CsCl-type MnHg in Pm-3m (+1.5% biaxial strain in the (111) plane) was studied in PBE, where its magnetization M equals 0.00 μB/atom.
Within LDA, MoPtS3Se in Pm is found to have an electronic density of states near the Fermi level (within about 0.2 eV) of 0.562 states/eV per atom.
Within MACE-MPA-0+D3(BJ) (machine-learned potential), LaLiO2 in P4/mmm is found to have a formation energy of -2.95 eV/atom.
Si4TaTi in P21/m (ordering with P21/m symmetry, 33% of pairs unlike) was studied in vdW-DF-C09 (remark: doubtful: it includes the strain energy of another functional's geometry), where its formation energy equals -0.49 eV/atom.
Within HSE06, a nanosheet of SbScSe2Te (remark: doubtful) is found to have a VBM depth below vacuum of 5.40 eV.
Within PBE, a nanosheet of HfPtS2Se2 is found to have a VBM depth below vacuum of 5.42 eV.
Within PBE, CdTaO3 in Pm-3m is found to have a Poisson's ratio νH in the Hill approximation of 0.363, a polycrystalline longitudinal elastic wave velocity vl of 5.634 km/s, a transverse acoustic velocity vT in polycrystalline form of 2.612 km/s and a Debye temperature (elastic) of 371.8 K.
GaLuO3 in Imm2 was studied in RPBE, where its computed lowest direct bandgap equals 3.402 eV.
In2Ga3AlAs6 in P3m1 (+0.5% biaxial strain in the (0001) plane) was studied in PBE (remark: doubtful: the gap is so narrow that the bands may be crossed or inverted), where its computed lowest direct bandgap equals 0.050 eV.
When unstrained Co0.5Mn0.5B (alloy, Pnma) is measured, the saturation moment per atom is 0.4245 μB (VSM). Within LDA, MnCoB2 in Pmn21 (+1% uniaxial strain along [100]) is found to have a magnetization M of 0.44 μB/atom.
CoIrSi2 in Pmn21 was studied in r2SCAN, where its ρ_calc equals 9.938 g/cm^3, its average nearest-neighbor distance equals 2.315 Å, its cell length a equals 3.054 Å, its b-axis length equals 5.423 Å, its unit-cell edge length c equals 6.200 Å and its mean distance between the cobalt site and the 10 closest atoms equals 2.575 Å.
Within PBE+D3(BJ), Mo2Nb2SSe7 in P3m1 is found to have an electronic density of states near the Fermi level (within about 0.4 eV) of 0.386 states/eV per atom.
CuIr in Cmmm was studied in PBE, where its ρ_calc equals 15.47 g/cm^3, its average nearest-neighbor distance equals 2.601 Å, its cell length a equals 2.688 Å, its b-axis length equals 4.585 Å, its unit-cell edge length c equals 4.454 Å and its mean distance between the iridium site and the 10 closest atoms equals 2.641 Å.
MoN2W in Pmm2 (+1.5% [010] uniaxial strain) was studied in SevenNet-l3i5 (machine-learned potential) (remark: without LO-TO splitting), where its ω_max(Γ) equals 523 cm-1.
Within MACE-MPA-0 (machine-learned potential), rutile-type F2Fe (+3.38% [110]/[001] shear strain) is found to have an elastic strain energy of 1.283 meV per atom and a shear stress component of 0.943 GPa.
Within revPBE, Fe2PtPd in Pmmm (on the lattice of Fe2PtNi) is found to have an electronic density of states near the Fermi level (within about 0.2 eV) of 0.582 states/eV per atom, a ⟨vF⟩ of 4.799 10⁵ m/s, a near-EF spin polarization of -30.64 % and a highest spin moment of any atom of 2.768 Bohr magnetons.
Within PBEsol, CoNiSi2 in Pmn21 (ε_biax = -1.5% in the (100) plane) is found to have a maximum distance from Si to its first-shell neighbors of 2.614 Å and an ε⊥ (normal to the (100) plane) of 2.756 %.
Within WC, BaH4Pb in P-6m2 (remark: doubtful: it includes the strain energy of another functional's geometry) is found to have a formation energy of -0.13 eV/atom.
In experiments on BiI (C2/m), the band gap is 0.14 eV (ARPES on cleaved). beta-BiI (ε_biax = +2.4% in the (100) plane) was studied in HSE06@PBE, where its computed bandgap energy equals 0.86 eV.
Within TPSS, Cd3PSb in P3m1 (at 2 GPa) is found to have an electronic density of states near the Fermi level (within about 0.2 eV) of 0.256 states/eV per atom.
Within vdW-DF2, Au4PbSnP4 in Amm2 is found to have an electronic density of states near the Fermi level (within about 0.2 eV) of 0.411 states/eV per atom.
Within LDA (VWN), CuMo3 in R-3m (on the lattice of CuAl3) (remark: doubtful) is found to have an electronic density of states near the Fermi level (within about 0.2 eV) of 1.230 states/eV per atom and a ⟨vF⟩ of 2.997 10⁵ m/s.
CuIr2 in I4/mcm was studied in r2SCAN (remark: doubtful: it includes the strain energy of another functional's geometry), where its formation energy equals 0.40 eV/atom.
Within PBE0, Janus SnSSe in P3m1 (+1% biaxial strain in the (0001) plane) is found to have a computed lowest direct bandgap of 2.329 eV.
anatase HfO2 was studied in LDA, where its conduction-band effective mass equals 0.58 m0.
full-Heusler AlFe2Nb in Fm-3m (ε_biax = -0.75% in the (001) plane) was studied in PBEsol (remark: without LO-TO splitting), where its ω_max(Γ) equals 356 cm-1.
Ag5CuSn2 in Pm was studied in PBE+D3(BJ) (remark: doubtful: it includes the strain energy of another functional's geometry), where its formation energy equals 0.03 eV/atom.
ZrCo6Ge6 in P6/mmm (+0.8% biaxial strain in the (11-20) plane) was studied in LDA, where its electronic density of states near the Fermi level (within about 0.4 eV) equals 0.737 states/eV per atom, its elastic strain energy equals 2.193 meV per atom and its mean in-plane stress σ∥ (positive = tensile) equals 3.463 GPa.
TiTa2Nb2N5 in C2/m was studied in SevenNet-l3i5 (machine-learned potential) (remark: without LO-TO splitting), where its ω_max(Γ) equals 529 cm-1.
AlN4Sc2Y in I-4m2 was studied in PBEsol, where its formation energy equals -1.65 eV/atom.
In3O6Sc in P-3m1 was studied in PBE, where its conduction-band effective mass equals 0.23 m0.
AuMnV2O7 in C2 was studied in PBE, where its magnetization M equals 0.36 μB/atom.